1. Sr2SnO4 (Cmce), P substituting for Sn, 25% P: HSE06 calculated widest band gap in the vicinity of the Fermi level 3.791 eV, calculated HOMO-LUMO gap 0.000 eV; vs experimental value: undoped Sr2SnO4 (Cmce): optical gap 4.6 eV (roughly, at an unstated temperature, by optical absorption)
2. SnGeSe4, bismuth replacing tin (BiSn) in a sheet, 1 out of 4: HSE06 calculated widest band gap in the vicinity of the Fermi level 0.742 eV, calculated HOMO-LUMO gap 0.000 eV
3. Mg2Cd2S3Te (P3m1), (11-20)-oriented surface, 4.2-Å-thick slab: vdW-DF2 conduction band minimum below the vacuum level 3.87 eV
4. Ca3HfZr2N6 (C2/m): vdW-DF3-opt2 calculated lowest direct bandgap 0.767 eV
5. ZrIr2Pt (P4/mmm): PBEsol density of states within about 0.4 eV of the Fermi energy 0.534 states/eV per atom
6. Ga3Al5N7P (P3m1): r2SCAN-L calculated HOMO-LUMO gap 0.000 eV
7. BaMgAl2Si (Imm2), (100)-oriented surface, 9.0-Å-thick slab: r²SCAN surface energy γ 0.73 J m-2
8. Pb6S2SeTe3 (C2/m), (010)-oriented surface, 6.6-Å-thick slab: HSE06 ionization potential 4.50 eV
9. La2Rh3PtP4 (C222), gold replacing rhodium (AuRh) (4-fold site), 1 out of 9: HSE06 (remark: doubtful: it includes the strain energy of another functional's geometry) substitution energy 0.90 eV
10. KIn2ClBr2 (I4/mmm), Rb-for-K substitution, 1 out of 5: PBEsol R at 589 nm 21.99 %, n at 589 nm 2.716, absorption index k at 589 nm 0.341, n at 193 nm 1.512, absorption index k at 193 nm 1.179
11. Pd2Ni6N (Fm-3m), (111)-oriented surface, 12.7-Å-thick slab: HSE06 (remark: doubtful: it includes the strain energy of another functional's geometry) surface energy γ 1.72 J m-2
12. HfZrSnS6, bismuth replacing tin (BiSn) in a sheet, 1 out of 4: BLYP work function 6.41 eV
13. MgZnSe2 (P1), Ga substituting for Zn (site 2 of 3), 1 in 6: LC-ωPBE (remark: doubtful: a missing or small moment may come from starting with too little spin, or none) calculated widest band gap in the vicinity of the Fermi level 3.384 eV, calculated HOMO-LUMO gap 0.000 eV, net magnetic moment of the simulation cell (spin only) 0.000 μB, maximum spin magnetic moment on a single atom 0.000 μB
14. Sc3ZnGa2 (P-3m1), Pb substituting for Ga (site 2 of 3), 1 in 12: vdW-DF3-opt1 density of states within about 0.4 eV of the Fermi energy 0.604 states/eV per atom
15. L12 TiPd3 (Pm-3m), Cd substituting for Ti, 1 in 8: r²SCAN lattice constant a 3.910 angstrom, mean distance between the dopant and its 12 nearest neighbours 2.823 angstrom, relative change in volume per atom 0.911 %
16. SrScCuTe3 (P21/m), (010)-oriented surface, 6.3-Å-thick slab: r²SCAN surface energy γ 0.64 J m-2
17. LaAlO3 (C2/c), (001)-oriented surface, 11.3-Å-thick slab: HSE06 calculated lowest direct bandgap 4.606 eV; vs experimental value: bulk LaAlO3 (perovskite, R-3c): band gap 5.6 eV
18. Co2Si (Pnma), platinum replacing cobalt (PtCo) (site 1 of 2), 1 out of 16: GAM density of states within about 0.4 eV of the Fermi energy 0.890 states/eV per atom, electron spin polarization in an energy window around EF -50.08 %, net magnetic moment of the simulation cell (spin only) 11.9 μB, maximum spin magnetic moment on a single atom 1.101 μB
19. HoPdBi (F-43m): HSE06 magnetization M 1.18 μB per atom
20. Pd5Au (C2/m): PET-OMat-S (machine-learned potential) Hill shear modulus 33.82 GPa, VRH Young's modulus 94.76 GPa, Poisson's ratio νH in the Hill approximation 0.401, vL (polycrystal) 3.995 km s⁻¹, isotropic aggregate VS 1.624 km s⁻¹, θD from the mean sound velocity 218.5 K
21. chalcopyrite MgGeAs2, silicon replacing germanium (SiGe), 1 out of 8: PBEsol+D3(BJ) (remark: doubtful: it includes the strain energy of another functional's geometry) substitution energy -0.23 eV
22. AgInSe2 (P3m1), (11-20)-oriented surface, 8.6-Å-thick slab: r²SCAN ionization potential 5.69 eV
23. NpOS (P4/nmm): BEEF-vdW maximum spin magnetic moment on a single atom 3.230 μB
24. Ga3As2Sb (R3), neutral native antimony interstitial (Sb_i), 24-atom simulation cell: AM05 calculated HOMO-LUMO gap 0.000 eV
25. TiTa2W5 (I4/mmm), neutral titanium-site vacancy (VTi), 32-atom supercell, referenced to the pure elements: r2SCAN+SOC (remark: doubtful: it includes the strain energy of another functional's geometry) E_f 4.32 eV
26. Sc3Se (Cmcm): LAK (remark: doubtful: it includes the strain energy of another functional's geometry) formation enthalpy -0.78 eV atom⁻¹
27. RbTaSBr4 (C2), neutral bromine-site vacancy (VBr) (2-fold site), 28-atom supercell, referenced to the pure elements: SevenNet-l3i5+D3(BJ) (machine-learned potential) E_f 2.06 eV
28. LaMn4Al8 (C2/m), lead replacing aluminum (PbAl) (10-fold site), 1 out of 16: PET-OMat-S (machine-learned potential) (remark: not the ground state) substitution energy 1.70 eV
29. Pd8SbSe2 (C2/m): r²SCAN minimum nearest-neighbour distance 2.471 angstrom
30. Lu4Rh7Ge6 (Im-3m), neutral Lu interstitial, 34-atom cell, from the pure elements: PET-MAD-S 1.6 (machine-learned potential) E_f 3.89 eV
31. Pd8Au (I4/mmm), (100)-oriented surface, 12.4-Å-thick slab: r²SCAN surface energy γ 1.77 J m-2
32. CsReF6 (R-3), (11-20)-oriented surface, 8.0-Å-thick slab: HISS ionization potential 8.35 eV